HfZrS4, sheet | HSE06 hybrid DFT | conduction band minimum below the vacuum level: 5.1 eV
ordered Ge$_{0.25}$Si$_{0.75}$ (Cm), -0.5% [100] uniaxial strain | SevenNet-l3i5 (machine-learned potential) | atomic volume: 21 Å³/atom
WCu$_2$S$_4$ (P$\bar{4}$2m), -1.5% isotropic strain within the (001) plane | SCAN | calculated direct band gap: 1.819 eV
Ni$_4$Pt$_2$FeMn (C2/m), uniaxial [001] strain of +2.25%, laterally clamped | RPBE | net magnetization: 1.2 μ_B/atom
GaCuO$_2$ (Cmc2$_1$), uniaxial [001] strain of +1.6%, laterally clamped | rev-vdW-DF2 | E(ε) − E(0): 1.048 meV/atom | applied uniaxial stress (σ > 0 for tension): 1.868 GPa
ordered Cs$_{0.5}$K$_{0.5}$ (Pm$\bar{3}$m), -3% isotropic strain within the (001) plane | DFT (PBEsol) (remark: doubtful: the differences between the cells may be largely numerical noise or rounding) | lowest zone-center optical phonon frequency (negative if imaginary): 54.75 cm^-1
Ge$_2$SbAsSe$_5$ (P3m1) | HSE06@PBE | calculated direct band gap: 0.401 eV
Pb$_5$C$_4$Ge (R3m), at 1 gigapascals | DFT (PBEsol) | atomic volume: 20 Å³/atom
Si2N2O (Cmc21) | DFT (PBEsol) | lattice parameter a: 8.925 Å | cell length b: 5.520 Å | lattice parameter c: 4.867 Å | density ρ: 2.775 g/cm3 | average nearest-neighbor distance ⟨d$_{NN}$⟩: 1.670 Å | minimum first-shell coordination distance d$_{min}$ of O: 1.633 Å [measured: a = 8.891, b = 5.478, c = 4.83 Å (diffraction, on the paper's own axes), density = 2.84 g/cm³ (sinoite, calculated from X-ray cell)]
Ga$_7$N$_3$As$_3$P (R3m) | DFT-LDA | enthalpy of formation: -0.2 eV/atom
Zn$_3$Sb$_2$ (Pn$\bar{3}$m), at 4.5 gigapascals | WC (remark: doubtful) | electronic density of states near the Fermi level (within about 0.2 eV): 0.261 states/eV per atom
monoclinic NaOH (P21/m) | GW (G0W0@PBE) | calculated band-gap energy: 5.6 eV
ordered In$_{0.5}$Sc$_{0.5}$As$_2$N$_3$ (P3m1) | MACE-MPA-0 (machine-learned potential) | atomic volume: 16 Å³/atom
TiBi$_2$PbO$_6$ (R32), at 6 gigapascals | DFT-LDA | atomic volume: 15 Å³/atom
NbTe2, sheet | r2SCAN meta-GGA | electronic density of states near the Fermi level (within about 0.2 eV): 0.982 states/eV per atom | mean in-plane stiffness (2D Young's modulus): 63.51 N/m
MnLiO$_2$ (P2/c), at 2 gigapascals | DFT (PBE) | net magnetization: 0.0 μ_B/atom
HfGeSi4N8 (F-43m) | DFT (PBE) | m$_e$*: 0.28 m_0
LaLuTaNbO8 (P2), +1% biaxial strain in the (010) plane | r2SCAN meta-GGA | m$_e$*: 2.94 m_0
3R-CaSi$_2$ (R$\bar{3}$m), +2.4% isotropic strain within the (0001) plane | DFT (PBE) | electronic density of states near the Fermi level (within about 0.2 eV): 0.239 states/eV per atom | average Fermi velocity: 4.160 10⁵ m/s | E(ε) − E(0): 11.91 meV/atom | mean in-plane stress (negative in compression): 3.383 GPa
ordered Si$_{0.625}$Ge$_{0.375}$ (P$\bar{4}$3m), -2.4% isotropic strain within the (111) plane | PW91 | calculated direct band gap: 0.298 eV
Mn$_2$ZnS$_4$ (Fd$\bar{3}$m) | DFT (PBEsol) | electronic density of states near the Fermi level (within about 0.4 eV): 0.566 states/eV per atom | spin polarization P close to the Fermi level: -74.71 % | maximum site-projected spin moment: 1.921 μ_B
MnO$_2$ (P4$_2$nm), +0.5% [110] uniaxial strain | r2SCAN meta-GGA | direction-averaged hole mass m$_h$ (harmonic mean): 1.741 m_0 | maximum site-projected spin moment: 2.388 μ_B | E(ε) − E(0): 0.329 meV/atom | applied uniaxial stress (σ > 0 for tension): 2.304 GPa [measured: unstrained MnO2 (rutile, P42/mnm): ordered moment = 2.34 μB (for Mn, neutron scattering)]
ordered Hg$_{0.5}$Zn$_{0.5}$S$_{0.5}$Te$_{0.5}$ (R3m) | DFT (PBEsol) | lattice parameter a: 4.173 Å | lattice parameter c: 21.10 Å | density ρ: 6.662 g/cm3 | average nearest-neighbor distance ⟨d$_{NN}$⟩: 2.521 Å
ordered Sn$_{0.5}$Ge$_{0.5}$Bi$_2$S$_4$, 2D sheet | r2SCAN meta-GGA (remark: doubtful: the k-points may have missed a band edge, or a crossing of bands) | conduction band minimum below the vacuum level: 6.3 eV